Computed values

Task: estimate the DFT-PBE result for AlLa₂O₆Ru (space group P4/mmm) (at 6 GPa).
Answer: magnetic moment per atom 0.06 μB per atom

Task: estimate the vdW-DF-cx result for Cs₂FI (space group R3̄m).
Answer: bulk modulus B0 16 GPa

Q: What does PBE0 give for O₆PbSr₂Ti (space group P4/mmm)?
A: The calculated band gap Eg is 1.84 eV.

Task: estimate the DFT-PBE result for HfTaNbZrO8 (space group Cmm2) (+1% uniaxial strain along [100]).
Answer: strain energy 1.274 meV per atom and uniaxial stress (+ tensile, − compressive) 3.515 GPa

Task: estimate the MACE-MPA-0 (machine-learned potential) result for vanadium dioxide(B) (space group C2/m) (+2% biaxial strain in the (100) plane).
Answer: V/N 12.3 Å^3/atom
Experiment gives unstrained VO2 (C2/m) a volume of 11.42 Å³/atom (diffraction).

Task: estimate the HSE06@PBE result for ordered Mg₀.₅Zn₀.₅O (space group R3̄m) (-2.25% uniaxial strain along [0001], other dimensions held).
Answer: calculated band gap Eg 4.68 eV
In the lab, Mg0.5Zn0.5O (alloy) shows a band gap of 4.5 eV (film, metastable solid solution).

Q: What does SevenNet-0 (machine-learned potential) give for ordered Hf₀.₂₅Zr₀.₇₅Si (space group Pm) (remark: without LO-TO splitting)?
A: The highest optical phonon frequency at Γ is 345 cm-1.

Q: What does DFT (LDA) give for zirconium monosulfide (ZrS) (space group P4/nmm) (+1% biaxial strain in the (100) plane)?
A: The V/N is 17.0 Å^3/atom.
When unstrained ZrS (P4/nmm) is measured, the volume is 19.88 Å³/atom (diffraction).

Task: estimate the PET-MAD-S 1.6 (machine-learned potential) result for GaN₃Sc₂ (space group P3̄m1) (-2.4% uniaxial strain along [11-20], other dimensions held).
Answer: strain energy 8.931 meV per atom and uniaxial stress (+ tensile, − compressive) -11.41 GPa

Task: estimate the PBEsol+D3 result for Mg3Cu3Sb4 (space group P-43m).
Answer: density of states N(E) averaged over approximately EF ± 0.2 eV 0.455 states/eV per atom

Task: estimate the SevenNet-l3i5 (machine-learned potential) result for Hf2Zr3O10 (space group C2/m).
Answer: ΔEf -3.35 eV per atom

Task: estimate the MACE-MPA-0 (machine-learned potential) result for niobium nitride (NbN) (space group Fm3̄m) (on the lattice of HfN).
Answer: polycrystalline P-wave velocity 6.284 km s⁻¹, speed of sound (shear waves, polycrystal) 2.675 km s⁻¹ and Debye temperature derived from elastic moduli 397.2 K
In experiments on unstrained NbN (Fm-3m), the Debye temperature is 363 K (calorimetric, heat capacity). In experiments on unstrained NbN (hexagonal epsilon-NbN, P63/mmc), the longitudinal speed of sound is 8.77 km/s (ceramic, 300 K, ultrasonic interferometry) and the transverse speed of sound is 4.91 km/s (ceramic, 300 K, ultrasonic interferometry).

Task: estimate the DFT-PBE result for Heusler AlNbRu₂.
Answer: density of states N(E) averaged over approximately EF ± 0.2 eV 0.075 states/eV per atom, Hill shear modulus 118.4 GPa, Hill-averaged Young's modulus 303.3 GPa, elastic tensor component C11 399.5 GPa, elastic tensor component C12 146.3 GPa and elastic tensor component C44 113.2 GPa

Task: estimate the r2SCAN+D4 result for bismuth oxybromide (BiOBr) (space group Pnma) (+1.5% biaxial strain in the (001) plane).
Answer: conduction-band effective mass 0.61 m_e

Q: What does DFT-PBEsol give for BaBiSr (space group I4/mmm) (+2% biaxial strain in the (001) plane, other dimensions held)?
A: The strain energy is 3.862 meV per atom and the average in-plane stress (tensile positive) is 0.740 GPa.

Task: estimate the LDA+U result for B3 zinc oxide (remark: without LO-TO splitting).
Answer: highest optical phonon frequency at Γ 426 cm-1
Experimentally, ZnO (P63mc) has a highest zone-centre phonon of 552 cm⁻¹ (the silent B1 mode, at 10 K, by inelastic neutron scattering, on a single crystal).

Task: estimate the DFT-PBE result for Pb2ZrNbO6 (space group Fm-3m).
Answer: density of states N(E) averaged over approximately EF ± 0.2 eV 0.378 states/eV per atom

Q: What does DFT-r2SCAN give for half-Heusler GePtTi (space group F4̄3m) (-0.5% biaxial strain in the (111) plane)?
A: The lowest q = 0 optical phonon frequency ν_opt (minus sign if imaginary) is 197.5 cm-1.

Task: estimate the SevenNet-l3i5 (machine-learned potential) result for ReSiTi (space group P6̄2m).
Answer: V/N 14.5 Å^3/atom

Task: estimate the DFT (LDA) result for ordered Hf₀.₂₅Zr₀.₇₅O₂ (space group C222) (+3% biaxial strain in the (100) plane, other dimensions held) (remark: without LO-TO splitting).
Answer: highest optical phonon frequency at Γ 740 cm-1

Q: What does DFT-PBEsol give for AlGa₄In₂ScSe₁₂ (space group P1) (+0.75% biaxial strain in the (010) plane)?
A: The conduction-band effective mass is 0.18 m_e.

Q: What does DFT-PBEsol give for zinc-blende Si₀.₅Ge₀.₅ (remark: without LO-TO splitting)?
A: The highest optical phonon frequency at Γ is 409 cm-1.
As measured, Si0.5Ge0.5 (diamond-type random alloy, Fd-3m) has a highest zone-centre phonon of 490 cm⁻¹ (film, 300 K, Raman scattering).

Task: estimate the DFT-PBE result for ordered SnS₀.₅Te₁.₅ (space group P3m1) (remark: doubtful: it includes the strain energy of another functional's geometry).
Answer: ΔEf -0.05 eV per atom

Task: estimate the SevenNet-0 (machine-learned potential) result for a freestanding sheet of BNO₂ (-0.5% uniaxial strain in its plane, at right angles to a shortest lattice vector).
Answer: strain energy 0.151 meV per atom and uniaxial stress (tension positive) -0.542 N/m

Q: What does DFT-r2SCAN give for ordered AlAs₀.₇₅Sb₀.₂₅ (space group Pmm2)?
A: The bulk modulus B0 is 70 GPa.

Q: What does DFT-PBE give for MgMn₆Sn₆ (space group P6/mmm) (spins alternating (0001) planes)?
A: The calculated band gap Eg is 0.00 eV.

Q: What does PBE+D3(BJ) give for indium nitride (InN) (at 4.5 GPa)?
A: The V/N is 15.2 Å^3/atom.
In experiments on InN (P63mc) at ambient pressure, the volume is 15.39 Å³/atom (diffraction).

Q: What does DFT-PBEsol give for NbO₆Sr₂Ti (space group P4/mmm) (on the lattice of Sr2ZrNbO6)?
A: The mean NN distance is 2.187 Å and the mean bond length between the Ti site and its 6 nearest neighbours is 2.039 Å.

Task: estimate the DFT-PBE result for VBiAl2O6 (space group R3) (on the lattice of ScBiAl2O6).
Answer: mean NN distance 1.964 Å and mean bond length between the V site and its 6 nearest neighbours 2.088 Å

Task: estimate the DFT-PBE result for GaInPSb (space group Pmm2) (-1% biaxial strain in the (001) plane).
Answer: V/N 27.8 Å^3/atom

Task: estimate the DFT-PBE result for ordered NaCl₀.₆I₀.₄ (space group C2/m) (+1% biaxial strain in the (001) plane, other dimensions held).
Answer: conduction-band effective mass 0.35 m_e

Q: What does DFT-r2SCAN give for sodium lutetium sulfide (NaLuS₂) (space group R3̄m) (+2.4% shear strain between [1-100] and [11-20])?
A: The lowest q = 0 optical phonon frequency ν_opt (minus sign if imaginary) is 118.9 cm-1.